r²SCAN predicts that Bi at the W position (site 3 of 3) in HfW<sub>3</sub>N<sub>2</sub> [P4mm] (4.17% Bi doping) (remark: doubtful: the cell's symmetry or starting geometry may have kept it from a lower structure) has a mean distance from the doped site to its 5 nearest neighbours of 2.487 Å. r²SCAN gives orthorhombic-II zirconium oxide (remark: doubtful: two programs disagree under PBEsol) a refractive index at 193 nm of 3.278. As measured, ZrO2 (phase not stated) has a refractive index of 2.2 (mean index). HLE17 gives Co<sub>2</sub>Si<sub>3</sub> (0001) [P-3m1] (9.3 Å thick) (remark: doubtful: a missing or small moment may come from starting with too little spin, or none) a work function of 5.72 eV. r²SCAN predicts that Zn substituting for Pd in Rh7Pd [Fm-3m] (1 in 4) has a substitution energy of -0.97 eV. PET-MAD-S 1.6 (machine-learned potential) gives Hf<sub>4</sub>NbMoC<sub>6</sub> [Amm2] a bulk modulus of 244 GPa. rev-vdW-DF2 gives a neutral Pd antisite on the Te site in PdGeTe [P2<sub>1</sub>3] (24-atom host supercell) a density of states within about 0.4 eV of the Fermi level of 0.406 states/eV per atom. r²SCAN gives YNbN<sub>2</sub> (010) [Pnma] (4.9 Å thick) a density of states within about 0.2 eV of the Fermi level of 0.526 states/eV per atom. PBEsol predicts that U<sub>3</sub>Cu<sub>4</sub>Ge<sub>4</sub> [C2/m] has a lattice constant a of 7.701 Å, a lattice constant b of 13.57 Å and a lattice constant c of 4.290 Å. HSE06 predicts that a neutral Ga vacancy (site 1 of 2) in MgGa3 [I4/mmm] (36-atom cell, Mg-rich) (remark: doubtful: it includes the strain energy of another functional's geometry) has a defect formation energy of 0.19 eV. HSE06 predicts that Ti<sub>4</sub>AuIn<sub>3</sub> (110) [P4/mmm] (10.4 Å thick) has a density of states within about 0.2 eV of the Fermi level of 0.718 states/eV per atom. r²SCAN gives Hf6CuGa2 [P-62m] a lattice constant a of 7.726 Å and a lattice constant c of 3.374 Å. optPBE-vdW gives CrPd<sub>3</sub>Au<sub>2</sub> [P2/m] a density of states within about 0.4 eV of the Fermi level of 0.871 states/eV per atom and a largest spin moment on one atom of 3.178 μB. HSE06 gives Cs<sub>2</sub>LiCrI<sub>6</sub> [P-3m1] a calculated widest gap near the Fermi level of 1.994 eV, a calculated gap between filled and empty levels of 1.994 eV and a largest spin moment on one atom of 3.286 μB. r²SCAN predicts that P substituting for S (site 1 of 3) in Zn2SSe [Cm] (1 in 9) has a substitution energy of 2.48 eV. PBEsol gives a neutral vacancy on the W sublattice (site 3 of 6) in ZrTaW<sub>14</sub> [Cmmm] (32-atom host supercell) a density of states within about 0.4 eV of the Fermi level of 0.526 states/eV per atom. HISS+SOC predicts that Ta at the vanadium position in ScVO<sub>4</sub> (scandium orthovanadate) [Cmcm] (1/6 substitution) has a calculated widest gap near the Fermi level of 5.670 eV and a calculated gap between filled and empty levels of 5.670 eV. In the lab, undoped ScVO4 (I41/amd) shows an optical gap of 3.49 eV (77 K, lowest band of the luminescence excitation spectrum). HISS+SOC predicts that ScTaCo<sub>2</sub>Bi<sub>2</sub> (100) [Pmn2<sub>1</sub>] (8.6 Å thick) has a calculated band gap of 0.67 eV. PBEsol predicts that Au substituting for In in In2S3 [R-3c] (1 in 12) has a substitution energy of 2.34 eV. r²SCAN gives the (10-11) surface of Pd2NiSn4 [R-3m] (7.2 Å film) a surface energy of 0.79 J/m². LDA gives Si substituting for Ga (5-fold site) in Ga2O3 [R3m] (1 in 14) a calculated widest gap near the Fermi level of 1.840 eV and a calculated gap between filled and empty levels of 0.000 eV. When undoped Ga2O3 (C2/m) is measured, the band gap is 4.9 eV (bulk). PBEsol+DMFT predicts that a (001) slab of CrIr<sub>2</sub> (approximately 8 Å in thickness, {0001}-oriented in the parent hexagonal frame, cobalt in place of the outermost iridium) has a calculated band gap of 0.00 eV. PBEsol+D3 gives a neutral Li antisite on the Cd site (site 3 of 3) in RbLiCd<sub>3</sub>O<sub>4</sub> [Cm] (supercell size: 27 atoms, reference: pure elements) (remark: doubtful: it includes the strain energy of another functional's geometry) a defect formation energy of 0.04 eV. PBEsol gives YSc<sub>2</sub>GaO [Cmcm] a volume of 17.5 Å³ per atom. PBEsol predicts that a (100)-oriented surface of Ge2Pd2U [I4/mmm] (slab thickness = 6.1 Å) (remark: not the ground state) has a net moment of 0.56 μB per atom. PBEsol predicts that the (001) surface of Ag2SO3 [P21/c] (14.1 Å film) has a calculated band gap of 2.40 eV. Experiment gives bulk Ag2SO3 (P21/c) an optical gap of 3.31 eV (powder, UV-vis diffuse reflectance). r²SCAN predicts that Rb<sub>2</sub>TiF<sub>5</sub> [Immm] has a largest spin moment on one atom of 0.781 μB. r²SCAN gives Re at the Ti position in rock-salt titanium(IV) carbide [Fm-3m] (1/16 substitution) (remark: doubtful) a substitution energy of 2.31 eV. LDA predicts that Y3Cu4Si2 [C2/m] has a volume of 17.4 Å³ per atom. HISS gives a (11-20) slab of RhCo<sub>3</sub>Pt (slab thickness of about 8 Å) a calculated band gap of 0.00 eV. r²SCAN predicts that Co at the Rh position in TiIr<sub>6</sub>Rh [Fm-3m] (1/4 substitution) (remark: doubtful) has a net spin moment of the cell of 1.848 μB. r²SCAN gives Cd at the Cu position in stannite-type copper zinc tin selenide (1/8 substitution) a lattice constant a of 5.757 Å, a lattice constant c of 11.48 Å, a mean distance from the doped site to its 4 nearest neighbours of 2.630 Å and a change in volume per atom of 2.923 %. rigid-ion Morse (force field) gives pseudobrookite-type Sc<sub>2</sub>TiO<sub>5</sub> (remark: without LO-TO splitting) a top optical phonon of 871 cm⁻¹.